DFT results

orthorhombic MgGa₂O₄ [Cmcm]; WC; calculated band-gap energy: 2.9 eV
tetragonal HfTa₂V₃C₆ [P4/mmm]; HISS; calculated band-gap energy: 0.0 eV
tetragonal BaCaCu [P4/nmm]; HSEsol+SOC; calculated band-gap energy: 0.0 eV
orthorhombic Zr₂VB₄ [Immm], biaxially strained by -2.4% in the (001) plane; DFT (PBEsol); calculated band-gap energy: 0.0 eV
Cd2Pd3Si [R-3m]; BEEF-vdW; calculated band-gap energy: 0.0 eV
trigonal HfZrS₄ [P3̄m1], biaxially strained by +0.75% in the (0001) plane; HSE06+D3(BJ); calculated band-gap energy: 1.7 eV
IrO2 [P42/mnm], +3% uniaxial strain along [001]; HSEsol+SOC; calculated band-gap energy: 0.0 eV; vs observed: unstrained IrO2 (rutile, P42/mnm): band gap 0 eV (metallic, no gap)
cubic MoCr₂Al [Fm3̄m]; DFT-LDA; calculated band-gap energy: 0.0 eV
trigonal SrMgO₂ [P3₁21]; HSE06 hybrid DFT; calculated band-gap energy: 4.8 eV
orthorhombic BeTe [Cmc2₁]; RS-DDH; calculated band-gap energy: 3.0 eV; vs observed: BeTe (F-43m): band gap 2.8 eV (indirect)
rhombohedral Sr₂PCl [R3̄m], lattice parameters set to Ba₂PCl values; optB88-vdW; calculated band-gap energy: 1.3 eV
BiCuOTe [P4/nmm]; HSE06 hybrid DFT; calculated band-gap energy: 0.5 eV; vs observed: band gap 0.4 eV (optical measurement)
hexagonal RbLuO₂ [P6₃/mmc]; B3LYP; calculated band-gap energy: 5.5 eV
orthorhombic HfGeO₄ [Cmmm], biaxially strained by +2% in the (001) plane; HSE06 hybrid DFT; calculated band-gap energy: 3.3 eV
AlB2-type VB2 [P6/mmm], +3% uniaxial strain along [0001]; r2SCAN meta-GGA; calculated band-gap energy: 0.0 eV; vs observed: unstrained VB2 (P6/mmm): band gap 0 eV (a metal, no gap)
CsPbIrH6 [P3m1], on the lattice of RbPbIrH6; DD-RSH-CAM; calculated band-gap energy: 3.7 eV
hexagonal La₃ZnAl₃Si₂ [P6̄2m]; HSE06 hybrid DFT; calculated band-gap energy: 0.0 eV
orthorhombic MnO [Cmc2₁]; AM05; calculated band-gap energy: 0.2 eV; vs observed: MnO (Fm-3m): band gap 3.6 eV (298 K)
tetragonal SrMo₂Si₂C [P4/mmm], under +3.6% shear between [100] and [001]; HSE06 hybrid DFT; calculated band-gap energy: 0.0 eV
orthorhombic SrScAgTe₃ [Cmcm]; evGW@r2SCAN; calculated band-gap energy: 1.9 eV
rhombohedral RhAl [R3̄m]; DFT (PBEsol); calculated band-gap energy: 0.0 eV
cubic Cu₃AsS₄ [P4̄3m]; DFT (PBEsol); calculated band-gap energy: 0.0 eV; vs observed: Cu3AsS4 (Pmn21): band gap 1.24 eV
SbSBr [C2/m]; r2SCAN+rVV10; calculated band-gap energy: 1.7 eV; vs observed: SbSBr (Pnma): band gap 2.2 eV (single crystal, photoconductivity spectrum)
monoclinic ThSe₂Cl₂ [C2/m], biaxially strained by -3% in the (001) plane; HSE06+D3(BJ); calculated band-gap energy: 1.8 eV